[r²SCAN] monoclinic MgAgCl3 [P21/m]: volume = 23.1 Å³ per atom
[r²SCAN] tetragonal BaMg2Au2 [I4/mmm], +1.5% uniaxial strain along [001]: volume = 25.3 Å³ per atom
[r²SCAN] trigonal TaSiGe [P3112]: volume = 15.2 Å³ per atom
[PBEsol] SrMoF6 [C2/m]: volume = 14.3 Å³ per atom
[PBEsol] rhombohedral Ti3TaC2N2 [R-3m], +1.5% biaxial strain in the (10-10) plane: volume = 10.1 Å³ per atom
[HSE06] AuCu3-type LaSn3: volume = 27.4 Å³ per atom [experiment: volume 27.17 Å³/atom (diffraction)]
[EAM (force field)] ZrTiCo2 [Fm-3m]: volume = 15.0 Å³ per atom
[r2SCAN+rVV10] monoclinic SnSe [P21/m], -1% uniaxial strain along [100]: volume = 26.7 Å³ per atom [experiment: unstrained SnSe (Fm-3m): volume 27.27 Å³/atom (diffraction)]
[HSE06+D3] Ga6Al2Se5S3 [P3m1], at 4 GPa: volume = 21.5 Å³ per atom
[r²SCAN] tetragonal PdNi2In [I-4m2]: volume = 13.9 Å³ per atom
[HSE06+D3] triclinic C2H7N3O2 [P-1], at 2 GPa: volume = 7.2 Å³ per atom [experiment: C2H7N3O2 (P-1) at ambient pressure: volume 7.98 Å³/atom (293 K, diffraction)]
[PBEsol] monoclinic Ta2WMo6 [C2/m], -2% uniaxial strain along [001]: volume = 15.7 Å³ per atom